DFT results

According to HSE06 hybrid DFT, tetragonal barium peroxide in I4/mmm, #139 (+0.75% uniaxial strain along [110]) has a theoretical band gap of 3.78 eV. According to HSE06 hybrid DFT, cubic antiperovskite ZnFe<sub>3</sub>C has a theoretical band gap of 0.00 eV. At the HSE12s+SOC level, CaLaZr2O6 in R32 shows a theoretical band gap of 0.00 eV. According to WC, AuBa<sub>2</sub>N in R3m, #160 has a theoretical band gap of 0.73 eV. At the AM05 level, MgCdTe2 in P-4m2 (+2.4% biaxial strain in the (001) plane, other dimensions held) shows a theoretical band gap of 1.28 eV. According to r2SCAN meta-GGA, ZrZnCu<sub>2</sub>Se<sub>4</sub> in I-42m, #121 (+4.5% shear strain between [001] and [100]) has a theoretical band gap of 1.02 eV. At the r2SCAN meta-GGA level, PoAlGaO<sub>4</sub> in I-4m2, #119 shows a theoretical band gap of 1.41 eV. According to r2SCAN meta-GGA, YPtSb in F-43m has a theoretical band gap of 0.65 eV. When it is measured, the band gap is 0.16 eV (high-temperature resistivity). According to DFT-LDA, HfTe2 in P63mc (on the lattice of TiTe2) has a theoretical band gap of 0.00 eV. At the HSE06 hybrid DFT level, TaHfScO<sub>6</sub> in P4<sub>2</sub>nm, #102 (+3% uniaxial strain along [100]) shows a theoretical band gap of 4.97 eV. According to r2SCAN meta-GGA, AlVCdO<sub>4</sub> in Imma, #74 has a theoretical band gap of 0.39 eV. At the HSE06 hybrid DFT level, ordered Hf<sub>0.5</sub>Zr<sub>0.5</sub>W<sub>2</sub> in F-43m, #216 shows a theoretical band gap of 0.00 eV. According to r2SCAN+D3(BJ), trigonal selenium in P3<sub>1</sub>21, #152 (+0.75% uniaxial strain along [1-100]) (remark: doubtful: it relaxed to a cell whose proportions differ from the given one's by over 8%) has a theoretical band gap of 1.13 eV. Experiment gives unstrained Se (P3121) a band gap of 1.8 eV (298 K). According to mBEEF, Ga2PSb in P3m1 (-1% uniaxial strain along [1-100]) has a theoretical band gap of 0.00 eV. According to HSE06@PBE, ordered In<sub>0.5</sub>Al<sub>0.5</sub>N in P3m1, #156 (+1% uniaxial strain along [0001]) has a theoretical band gap of 1.96 eV. Measurements on In0.5Al0.5N (alloy, wurtzite, P63mc) find an optical gap of 2.56 eV (film, sputtered on sapphire, degenerate n-type 10^20-10^21 cm-3, Burstein-Moss shifted). At the r2SCAN meta-GGA level, NiPdP in P-62m, #189 shows a theoretical band gap of 0.00 eV. At the HSE06 hybrid DFT level, indium suboxide in P6<sub>3</sub>mc, #186 shows a theoretical band gap of 0.00 eV. At the HSE06 hybrid DFT level, WSiC2 in Pmn21 shows a theoretical band gap of 0.00 eV. At the DFT-LDA level, ordered W<sub>0.8</sub>Mo<sub>0.2</sub>N in P-6m2, #187 shows a theoretical band gap of 0.00 eV. According to DFT-LDA, sodium gallium hydride in Cmcm, #63 has a theoretical band gap of 4.26 eV. At the rSCAN level, MgLiKTe<sub>2</sub> in I-4m2, #119 shows a theoretical band gap of 2.76 eV. At the r2SCAN meta-GGA level, Zn<sub>5</sub>Al<sub>3</sub>P<sub>4</sub> in Cm, #8 shows a theoretical band gap of 0.00 eV. According to HISS+SOC, ZrGe2O6 in P-31m has a theoretical band gap of 6.27 eV. At the RS-DDH level, NaBaSF in P4/nmm (+3.6% uniaxial strain along [001], other dimensions held) shows a theoretical band gap of 5.15 eV.